At the GGA-PBEsol level, C54 TiGe2 in Fddd (+0.5% biaxial strain in the (001) plane) shows an electronic DOS in a window of about ±0.2 eV centered on the Fermi energy of 0.358 states/eV per atom, an E_strain of 0.535 meV/atom and a mean in-plane stress σ∥ (positive = tensile) of 1.169 GPa. According to GGA-PBEsol, Ta1 W1 in P4/nmm has an electronic DOS in a window of about ±0.2 eV centered on the Fermi energy of 0.613 states/eV per atom, an average Fermi velocity of 7.097 10⁵ m/s, a Hill shear modulus of 106.1 GPa, a Hill-averaged Young's modulus of 280.4 GPa, a C11 of 421.6 GPa and a C12 of 187.3 GPa. According to r2SCAN meta-GGA, Cu6 Ni1 Zn1 in P4/mmm has an electronic DOS in a window of about ±0.2 eV centered on the Fermi energy of 0.336 states/eV per atom. According to SCAN, B1 La1 Ru2 Si2 in P4/mmm has an electronic DOS in a window of about ±0.2 eV centered on the Fermi energy of 0.378 states/eV per atom. According to DFT-LDA, C1 Mg1 Zr2 in P63/mmc has an electronic DOS in a window of about ±0.2 eV centered on the Fermi energy of 0.786 states/eV per atom. At the HSE06 hybrid DFT level, Cu5 Si1 in P-62m shows an electronic DOS in a window of about ±0.2 eV centered on the Fermi energy of 0.230 states/eV per atom. According to r2SCAN meta-GGA, Sr2ScAlO6 in Fm-3m has an electronic DOS in a window of about ±0.2 eV centered on the Fermi energy of 0.756 states/eV per atom, a Hill shear modulus of 71.59 GPa, a Hill-averaged Young's modulus of 185.4 GPa, a C11 of 286.5 GPa, a C12 of 83.19 GPa and a C44 of 56.44 GPa. According to HSE06 hybrid DFT, Fe1 Mn4 in I4/m (remark: not the ground state; doubtful) has an electronic DOS in a window of about ±0.2 eV centered on the Fermi energy of 0.706 states/eV per atom. At the HSE06 hybrid DFT level, Ca1 Mg1 Sn1 in P63mc shows an electronic DOS in a window of about ±0.2 eV centered on the Fermi energy of 0.089 states/eV per atom. According to LDA (VWN), Ni1 Pd4 in I4/mmm (+2% [110] uniaxial strain) has an electronic DOS in a window of about ±0.2 eV centered on the Fermi energy of 1.801 states/eV per atom, a spin polarisation in the vicinity of the Fermi level of -33.19 % and a largest local magnetic moment (spin contribution) of 0.837 μ_B. At the rev-vdW-DF2 level, Ga2 Ge1 Zr1 in I4/mmm shows an electronic DOS in a window of about ±0.2 eV centered on the Fermi energy of 0.560 states/eV per atom and an average Fermi velocity of 4.950 10⁵ m/s. According to TPSS, Ni5 Sc1 in F-43m has an electronic DOS in a window of about ±0.2 eV centered on the Fermi energy of 1.391 states/eV per atom. At the WC level, In7Sn2 in P-31m (+0.8% biaxial strain in the (11-20) plane) (remark: doubtful) shows an electronic DOS in a window of about ±0.2 eV centered on the Fermi energy of 0.458 states/eV per atom. According to r2SCAN meta-GGA, Ag1 Cu2 Ir1 in Pmmm (constrained to the Ru2IrAg lattice) has an electronic DOS in a window of about ±0.2 eV centered on the Fermi energy of 0.817 states/eV per atom, an average Fermi velocity of 3.759 10⁵ m/s, a Drude ħω_p (rms average over x, y and z) of 5.383 eV and an orientation-averaged ρλ product of 8.449 10⁻¹⁶ Ω m². According to DFT-LDA, RhSn in P63/mmc has an electronic DOS in a window of about ±0.2 eV centered on the Fermi energy of 0.359 states/eV per atom. According to SCAN, Ru1 W3 in Pm-3m has an electronic DOS in a window of about ±0.2 eV centered on the Fermi energy of 0.851 states/eV per atom and an average Fermi velocity of 6.402 10⁵ m/s. According to HSE06 hybrid DFT, As1 C1 Hf2 in P63/mmc has an electronic DOS in a window of about ±0.2 eV centered on the Fermi energy of 0.370 states/eV per atom. According to HSE06 hybrid DFT, L12 FePt3 in Pm-3m (+1.6% biaxial strain parallel to (001)) (remark: not the ground state) has an electronic DOS in a window of about ±0.2 eV centered on the Fermi energy of 0.348 states/eV per atom, a spin polarisation in the vicinity of the Fermi level of -20.24 %, a largest local magnetic moment (spin contribution) of 3.860 μ_B, an E_strain of 7.279 meV/atom and a mean in-plane stress σ∥ (positive = tensile) of 4.575 GPa. In the lab, unstrained FePt3 (Pm-3m) shows an ordered moment of 3.3 μB (for Fe, neutron diffraction). At the GGA-PBEsol level, Ba2 Ga1 in I4/mmm shows an electronic DOS in a window of about ±0.2 eV centered on the Fermi energy of 0.718 states/eV per atom, an average Fermi velocity of 4.861 10⁵ m/s, a Hill shear modulus of 11.60 GPa, a Hill-averaged Young's modulus of 28.15 GPa, a C11 of 39.52 GPa and a C12 of 13.95 GPa. According to r2SCAN meta-GGA, F1 H2 Tl3 in I4/mmm (constrained to the K3H2F lattice) has an electronic DOS in a window of about ±0.2 eV centered on the Fermi energy of 0.106 states/eV per atom. At the optB88-vdW level, L12 TiRh3 (+1.5% [001] uniaxial strain) shows an electronic DOS in a window of about ±0.2 eV centered on the Fermi energy of 0.960 states/eV per atom, an average Fermi velocity of 3.955 10⁵ m/s, an E_strain of 2.298 meV/atom and a uniaxial stress σ (positive in tension) of 3.638 GPa. At the LAK level, RhAsTe in Pmn21 shows an electronic DOS in a window of about ±0.2 eV centered on the Fermi energy of 0.077 states/eV per atom. According to r2SCAN meta-GGA, As1 Cu1 Mn1 in P4/nmm (remark: not the ground state; doubtful: it relaxed to a cell whose proportions differ from the given one's by over 8%) has an electronic DOS in a window of about ±0.2 eV centered on the Fermi energy of 0.364 states/eV per atom, a spin polarisation in the vicinity of the Fermi level of -16.05 % and a largest local magnetic moment (spin contribution) of 4.196 μ_B. In experiments on As1 Cu1 Mn1 (tetragonal Cu2Sb type, P4/nmm), the ordered moment is 3.6 μB (film, for Mn, 300 K, neutron diffraction). At the SOGGA level, Mg1 Mo1 Pt6 in P4/mmm shows an electronic DOS in a window of about ±0.2 eV centered on the Fermi energy of 0.651 states/eV per atom. At the WC level, Ag2 Zn3 in R-3m shows an electronic DOS in a window of about ±0.2 eV centered on the Fermi energy of 0.214 states/eV per atom. At the GGA-PBEsol level, Ag5 Cu2 in C2/m (constrained to the Pt2Ag5 lattice) shows an electronic DOS in a window of about ±0.2 eV centered on the Fermi energy of 0.283 states/eV per atom. According to GGA-PBEsol, B11 TiAu (+2.4% [001] uniaxial strain) has an electronic DOS in a window of about ±0.2 eV centered on the Fermi energy of 0.518 states/eV per atom, an average Fermi velocity of 4.326 10⁵ m/s, an E_strain of 3.583 meV/atom and a uniaxial stress σ (positive in tension) of 2.736 GPa. At the WC level, Co1 Mo1 Ru4 in R3 (+1.6% biaxial strain parallel to (0001)) shows an electronic DOS in a window of about ±0.2 eV centered on the Fermi energy of 1.197 states/eV per atom. According to r2SCAN meta-GGA, L12 HfPt3 in Pm-3m (-2.25% biaxial strain in the (001) plane) has an electronic DOS in a window of about ±0.2 eV centered on the Fermi energy of 0.061 states/eV per atom, an E_strain of 21.54 meV/atom and a mean in-plane stress σ∥ (positive = tensile) of -9.914 GPa. According to GGA-PBEsol, Ag1 Ca2 Cd1 in P4/mmm (constrained to the Ca2AgIn lattice) has an electronic DOS in a window of about ±0.2 eV centered on the Fermi energy of 0.777 states/eV per atom, an average Fermi velocity of 5.188 10⁵ m/s, a Drude ħω_p (rms average over x, y and z) of 5.972 eV, a basal-plane Drude plasma energy ħω_p of 6.031 eV, a c-axis Drude plasma frequency of 5.851 eV and an orientation-averaged ρλ product of 10.07 10⁻¹⁶ Ω m². According to DFT-LDA, ScZn2 in P6/mmm has an electronic DOS in a window of about ±0.2 eV centered on the Fermi energy of 0.708 states/eV per atom and an average Fermi velocity of 4.605 10⁵ m/s. According to OFR2, Pt3 Si1 in Pm-3m has an electronic DOS in a window of about ±0.2 eV centered on the Fermi energy of 0.365 states/eV per atom and an average Fermi velocity of 3.286 10⁵ m/s.